crystal, symmetry, system, measured, method, remark, result
AgCu, #166, -, -, MACE-MPA-0 (machine-learned potential), without LO-TO splitting, highest-frequency Γ mode without LO–TO splitting 191 1/cm
L12 titanium trialuminide, #221, under biaxial strain of +0.75% in the (001) plane, -, DFT (PBEsol), -, 589 nm reflectivity 51.34 %; index of refraction at 589 nm 3.224; k at 589 nm 2.943; index of refraction at 193 nm 0.680; k at 193 nm 3.029
Ga3Al3As4Sb2, #156, -, -, hybrid DFT (HSE06), -, volume per atom 25.0 Å³/atom
C4H3BrN2, P21/c, -, -, PET-MAD-S 1.6+D3(BJ) (machine-learned potential), -, softest optical mode frequency at q = 0 (negative if unstable) 20.07 1/cm
Ru3IrGa4, #166, -, -, DFT (LDA), doubtful: it includes the strain energy of another functional's geometry, formation energy per atom -0.33 eV atom⁻¹
MoFe2Pt3, P4/mmm, -, -, EAM (force field), -, Hill shear modulus 49.63 GPa; Hill-averaged Young's modulus 137.6 GPa; elastic constant C11 322.7 GPa; elastic constant C12 131.6 GPa; elastic constant C13 185.1 GPa; elastic constant C33 204.2 GPa
ordered Ba0.5Ca0.5AgAs, #164, uniaxial strain ∥ [11-20]: -0.75%, -, evGW0@r2SCAN, -, theoretical VBM–CBM gap 0.32 eV
ordered Sn0.5Ge0.5Se0.5Te0.5, #47, -, -, r2SCAN-L, -, volume per atom 27.5 Å³/atom
BaYMn4P4, #123, under 4.5 GPa, -, hybrid DFT (HSE06), doubtful: the cell isn't fully relaxed, total magnetic moment per atom 1.64 μB/atom
Cu2MnGeS4, #121, under biaxial strain of -1% in the (001) plane, "unstrained Cu2MnGeS4 (Pmn21): ordered moment 4.3 μB (for Mn, neutron diffraction)", hybrid DFT (HSE06), -, maximum site-projected spin moment 4.434 μB
CdI2-type titanium(IV) telluride, -, -, -, PBEsol+DMFT, -, largest persistent d-electron local moment in the paramagnet 0.114 μB; largest instantaneous d-electron local moment 1.546 μB; quasiparticle mass enhancement 1/Z 1.151
Cs2ScI5, #123, uniaxial strain ∥ [001]: +0.75%, -, DFT (PBEsol), -, volume per atom 47.9 Å³/atom
C28H18P6, #2, -, -, rVV10, doubtful: it relaxed to a cell whose proportions differ from the given one's by over 8%; without LO-TO splitting, highest-frequency Γ mode without LO–TO splitting 3095 1/cm
ordered Y3Sc0.5Ga0.5N4, #10, -, -, MACE-MPA-0 (machine-learned potential), without LO-TO splitting, highest-frequency Γ mode without LO–TO splitting 568 1/cm
Mn2VS4, #12, -, -, SevenNet-0 (machine-learned potential), -, Hill shear modulus 36.73 GPa; Hill-averaged Young's modulus 90.40 GPa; ν_VRH 0.231; aggregate compressional wave velocity VP 4.793 km/s; polycrystalline transverse sound velocity 2.836 km/s; θD from elastic constants 379.1 K
lead sulphide, #63, -, -, r2SCAN+rVV10, -, median of the optical transition energies 3.553 eV
Ir3Fe3Cu2, #65, under biaxial strain of -3.6% in the (001) plane, -, OFR2, -, DOS within ~0.2 eV of EF 0.876 states/eV per atom; spin polarization around the Fermi energy 3.22 %; maximum site-projected spin moment 2.645 μB
Sn2TiS2Se4, P-3m1, -, -, optPBE-vdW, -, formation energy per atom -0.65 eV atom⁻¹
A15 V3Au, Pm-3n, -, -, DFT (r2SCAN), -, ν_VRH 0.324; aggregate compressional wave velocity VP 5.573 km/s; polycrystalline transverse sound velocity 2.846 km/s; θD from elastic constants 392.3 K
ZrNbSi2Sb2, P4mm, on the lattice of ZrNbSi2As2, -, PET-OMAD-S (machine-learned potential), -, elastic constant C44 140.6 GPa; ν_VRH 0.259; aggregate compressional wave velocity VP 6.791 km/s; polycrystalline transverse sound velocity 3.871 km/s; θD from elastic constants 500.8 K
Pt4CoCuAl6, #139, under biaxial strain of -1% in the (001) plane, -, DFT (PBEsol), -, volume per atom 13.5 Å³/atom
TaRuNiSi3, R3m, -, -, DFT (LDA), -, DOS within ~0.2 eV of EF 0.392 states/eV per atom
tantalum(IV) sulfide, #42, at the lattice parameters of TaSe2, -, DFT (LDA), -, theoretical VBM–CBM gap 0.00 eV
CsK2MnO4, I-42m, -, -, RS-DDH, -, theoretical VBM–CBM gap 5.20 eV
V3Se4Te2, #187, -, -, r2SCAN+D3(BJ), -, ρ 5.886 g/cc; mean nearest-neighbour distance 2.565 Å; a-axis lattice constant 3.415 Å; c 20.22 Å; mean bond length between the V site and its 6 nearest neighbours 2.565 Å
ordered Mg0.4Cd0.6Se0.2S0.2Te0.6, #20, -, -, DFT (PBEsol), -, electron effective mass 0.13 m_e
PbNbO3, #221, at the lattice parameters of PbTiO3, -, DFT (LDA), -, theoretical VBM–CBM gap 0.00 eV
ordered Cd0.5Zn0.5Te, #115, uniaxial strain ∥ [110]: +2%, -, hybrid DFT (HSE06), -, strong optical absorption onset E_onset at 10 μm⁻¹ 2.991 eV; 589 nm reflectivity 24.71 %; index of refraction at 589 nm 2.970; k at 589 nm 0.141; index of refraction at 193 nm 1.979; k at 193 nm 1.885
SnPtS4, P3m1, -, -, PET-OMAD-S+D3(BJ) (machine-learned potential), doubtful: it relaxed to a cell whose proportions differ from the given one's by over 8%, Hill shear modulus 31.22 GPa; Hill-averaged Young's modulus 79.93 GPa; elastic constant C11 155.3 GPa; elastic constant C12 58.49 GPa; elastic constant C13 31.95 GPa; elastic constant C33 60.71 GPa
AgAl2S4, #111, under biaxial strain of +0.5% in the (001) plane, -, BLYP, -, volume per atom 24.1 Å³/atom
Zn2Al, #71, -, -, DFT (LDA), -, DOS within ~0.2 eV of EF 0.315 states/eV per atom
TaMnIr6, P4/mmm, spins up-up-down, -, WC, -, maximum site-projected spin moment 2.873 μB